{"compound": "monoclinic Cu2Ti3O8", "space_group": "C2/m", "method": "B3LYP", "remark": "not the ground state", "theoretical widest gap near the Fermi level [eV]": 3.070, "theoretical gap between filled and empty levels [eV]": 3.070, "largest spin moment on one atom [μB]": 0.735}
{"compound": "monoclinic Sn2Ge3SeTe4", "space_group": "Cm", "system": "Va(Te)^{0} (site 3 of 4), periodic cell with 30 atoms", "method": "rev-vdW-DF2", "theoretical widest gap near the Fermi level [eV]": 0.245, "theoretical gap between filled and empty levels [eV]": 0.000}
{"compound": "tetragonal LiMnSb", "space_group": "P4/nmm", "system": "Sn(Sb), 1 out of 8", "method": "r²SCAN", "theoretical widest gap near the Fermi level [eV]": 0.447, "theoretical gap between filled and empty levels [eV]": 0.000}
{"compound": "Zr2PtS6", "space_group": "P-3m1", "method": "EV93", "theoretical widest gap near the Fermi level [eV]": 0.782, "theoretical gap between filled and empty levels [eV]": 0.782}
{"compound": "CuAl3P2Se2", "space_group": "P-4m2", "method": "RS-DDH", "theoretical widest gap near the Fermi level [eV]": 2.011, "theoretical gap between filled and empty levels [eV]": 2.011}
{"compound": "tetragonal strontium hafnate", "space_group": "I4/mcm", "method": "GGA-PBEsol", "theoretical widest gap near the Fermi level [eV]": 4.089, "theoretical gap between filled and empty levels [eV]": 4.089, "expt.": "SrHfO3 (cubic perovskite, Pm-3m): band gap 6.1 eV"}
{"compound": "orthorhombic Mg2HgS3", "space_group": "Fdd2", "system": "In(Hg), 1 out of 4", "method": "r²SCAN", "theoretical widest gap near the Fermi level [eV]": 1.993, "theoretical gap between filled and empty levels [eV]": 0.000}
{"compound": "monoclinic Sc3Cd2InO8", "space_group": "Cm", "method": "TASK", "theoretical widest gap near the Fermi level [eV]": 3.141, "theoretical gap between filled and empty levels [eV]": 3.141}
{"compound": "hexagonal In3AlO6", "space_group": "P-6m2", "system": "Va(O)^{0} (next to 4 In), periodic cell with 30 atoms", "method": "GW (G0W0@r2SCAN)", "theoretical widest gap near the Fermi level [eV]": 2.878, "theoretical gap between filled and empty levels [eV]": 2.878}
{"compound": "triclinic CdZn7SeTe7", "space_group": "P1", "system": "Bi(Te) (site 2 of 7), 1 out of 14", "method": "HSE", "theoretical widest gap near the Fermi level [eV]": 1.233, "theoretical gap between filled and empty levels [eV]": 0.000}
{"compound": "RbZn2BO3Cl2", "space_group": "R32", "system": "Hg substituting for B, 1 in 4", "method": "r2SCANh", "theoretical widest gap near the Fermi level [eV]": 2.925, "theoretical gap between filled and empty levels [eV]": 1.608, "net spin moment of the cell [μB]": 1, "largest spin moment on one atom [μB]": 0.571, "expt.": "undoped RbZn2BO3Cl2 (R32): optical gap 6.26 eV (UV absorption)"}
{"compound": "delafossite ScCuO2", "space_group": "R-3m", "system": "Zn(Cu), 1 out of 7", "method": "optPBE-vdW", "theoretical widest gap near the Fermi level [eV]": 1.331, "theoretical gap between filled and empty levels [eV]": 0.000, "expt.": "undoped ScCuO2 (3-layer polytype, R-3m): optical gap 3.88 eV (powder, UV-vis absorption spectra)"}
{"compound": "rhombohedral NaBa3BiO6", "space_group": "R-3c", "system": "Ag(Na), 1 out of 4", "method": "DD-r2SCANH", "theoretical widest gap near the Fermi level [eV]": 3.956, "theoretical gap between filled and empty levels [eV]": 3.956}
{"compound": "B-niobium pentoxide", "space_group": "C2/c", "system": "H(O) (next to 3 Nb), 1 out of 20", "method": "GGA-PBEsol", "remark": "doubtful: the moment doesn't fit the electron count, so bands are partly filled on this k-mesh", "theoretical widest gap near the Fermi level [eV]": 2.525, "theoretical gap between filled and empty levels [eV]": 0.000, "expt.": "undoped Nb2O5 (amorphous): band gap 3.4 eV"}
{"compound": "rhombohedral Ga8P5As3", "space_group": "R3m", "system": "Va(P)^{0} (site 4 of 5), periodic cell with 48 atoms", "method": "HSE", "theoretical widest gap near the Fermi level [eV]": 0.408, "theoretical gap between filled and empty levels [eV]": 0.000}
{"compound": "monoclinic BaGeAs2O8", "space_group": "C2/m", "system": "Va(As)^{0}, periodic cell with 36 atoms", "method": "GW (G0W0@r2SCAN)", "theoretical widest gap near the Fermi level [eV]": 3.338, "theoretical gap between filled and empty levels [eV]": 3.338}
{"compound": "Mo4SSe4Te3", "space_group": "Cm", "system": "neutral Mo-on-Se antisite (site 4 of 4), 24-atom cell", "method": "GW (G0W0@r2SCAN)", "theoretical widest gap near the Fermi level [eV]": 0.465, "theoretical gap between filled and empty levels [eV]": 0.465}
{"compound": "double perovskite strontium aluminum tantalate", "method": "r2SCAN+D3(BJ)-ATM", "theoretical widest gap near the Fermi level [eV]": 4.194, "theoretical gap between filled and empty levels [eV]": 4.194}
{"compound": "trigonal Ba3OS2", "space_group": "P-3m1", "method": "r2SCAN+rVV10", "theoretical widest gap near the Fermi level [eV]": 2.421, "theoretical gap between filled and empty levels [eV]": 2.421}
{"compound": "GaAlSeS", "space_group": "P3m1", "system": "neutral S interstitial, 36-atom cell", "method": "HSE06+D3(BJ)", "theoretical widest gap near the Fermi level [eV]": 1.807, "theoretical gap between filled and empty levels [eV]": 1.807}
{"compound": "scheelite-type SrMoO4", "space_group": "I41/a", "system": "Ag substituting for Mo, 1 in 4", "method": "HSE12", "remark": "doubtful", "theoretical widest gap near the Fermi level [eV]": 2.109}
{"compound": "beta-KP2SbSe6", "method": "r2SCAN+rVV10", "theoretical widest gap near the Fermi level [eV]": 2.133, "theoretical gap between filled and empty levels [eV]": 2.133}
{"compound": "tetragonal silica (SiO2)", "space_group": "I41/amd", "system": "N(O) (site 1 of 3), 6.25% N substitution", "method": "r²SCAN", "theoretical widest gap near the Fermi level [eV]": 3.899, "theoretical gap between filled and empty levels [eV]": 1.512, "expt.": "undoped SiO2 (phase not stated): band gap 9.0 eV (indirect)"}
{"compound": "HfSn2SiO8", "space_group": "Immm", "system": "neutral Hf-on-Sn antisite, 24-atom cell", "method": "r²SCAN", "theoretical widest gap near the Fermi level [eV]": 3.108, "theoretical gap between filled and empty levels [eV]": 3.108}
{"compound": "AgAlS2", "space_group": "R-3m", "method": "GGA-PBEsol", "theoretical widest gap near the Fermi level [eV]": 1.587, "theoretical gap between filled and empty levels [eV]": 1.587, "expt.": "AgAlS2 (I-42d): band gap 3.13 eV (single crystal, room-temperature gap)"}
{"compound": "monoclinic YCuW2O8", "space_group": "P2/c", "system": "Pb(Cu), 1 out of 4", "method": "r2SCAN+rVV10", "theoretical widest gap near the Fermi level [eV]": 0.960, "theoretical gap between filled and empty levels [eV]": 0.000}
{"compound": "tetragonal platinum(II) sulfide", "method": "TM", "theoretical widest gap near the Fermi level [eV]": 0.644, "theoretical gap between filled and empty levels [eV]": 0.644, "expt.": "optical gap 0.8 eV (300 K, direct)"}
{"compound": "CaB2S4", "space_group": "Cc", "system": "neutral S vacancy (site 4 of 4), 42-atom cell", "method": "HSE", "theoretical widest gap near the Fermi level [eV]": 3.137, "theoretical gap between filled and empty levels [eV]": 3.137}
{"compound": "Ga3Al2As5", "space_group": "Cm", "system": "In substituting for Ga (site 2 of 2), 1 in 9", "method": "r2SCANh", "theoretical widest gap near the Fermi level [eV]": 1.912, "theoretical gap between filled and empty levels [eV]": 1.912, "expt.": "Al0.40Ga0.60As (alloy, F-43m): band gap 1.92 eV (film, 296 K, band-edge photoluminescence peak energy, composition by AES)"}
{"compound": "wurtzite CdTe", "space_group": "P63mc", "method": "HSE", "theoretical widest gap near the Fermi level [eV]": 1.616, "theoretical gap between filled and empty levels [eV]": 1.616, "expt.": "CdTe (P63mc): band gap 1.47 eV (film, UV-Vis absorption)"}
{"compound": "cubic Cs2NaInH6", "space_group": "Fm-3m", "system": "Va(Cs)^{0}, periodic cell with 40 atoms", "method": "RS-DDH", "theoretical widest gap near the Fermi level [eV]": 1.979, "net spin moment of the cell [μB]": 1, "largest spin moment on one atom [μB]": 0.023}
{"compound": "tetragonal HfSnO4", "space_group": "P-421m", "system": "Ge(Sn), 1 out of 4", "method": "HSE", "theoretical widest gap near the Fermi level [eV]": 4.437, "theoretical gap between filled and empty levels [eV]": 4.437}